Simulation summary

TiIrCoNi [Pmmm] was studied in PBEsol, where its ΔHf equals -0.52 eV per atom.
Hf2GeSiO8 [I-4] (+1.5% uniaxial strain along [100]) was studied in PBEsol, where its cell length c equals 10.40 angstrom, its ρ_calc equals 8.082 g/cm^3, its mean nearest-neighbor separation equals 1.791 angstrom, its minimum first-shell distance around Hf equals 2.102 angstrom, its maximum distance from Hf to its first-shell neighbors equals 2.298 angstrom and its mean transverse normal strain equals -0.465 %.
Within LDA, α-germanium monotelluride [R3m] is found to have an elastic modulus C33 of 56.58 GPa, an elastic modulus C44 of 41.62 GPa, a Poisson's ratio νH in the Hill approximation of 0.199, a longitudinal sound velocity vl (polycrystalline) of 3.753 km/s, a speed of sound (shear waves, polycrystal) of 2.301 km/s and a ΘD (elastic) of 255.1 K. Experimentally, it has a Poisson's ratio of 0.25 (rhombohedral, ceramic, 300 K, derived from ultrasonic sound velocities), a longitudinal speed of sound of 3.384 km/s (rhombohedral, ceramic, 300 K, ultrasonic flaw detector), a transverse speed of sound of 1.8 km/s (polycrystal, resonant ultrasound spectroscopy) and a Debye temperature of 205 K (trigonal, distorted NaCl, calorimetric, 3-D Debye fit to heat capacity, 50 K to room temperature).
Within AM05, ordered Cd0.5Zn0.5S [R3m] ((0001) biaxial strain, ε = -1%) is found to have a volume of 21.9 A^3/atom.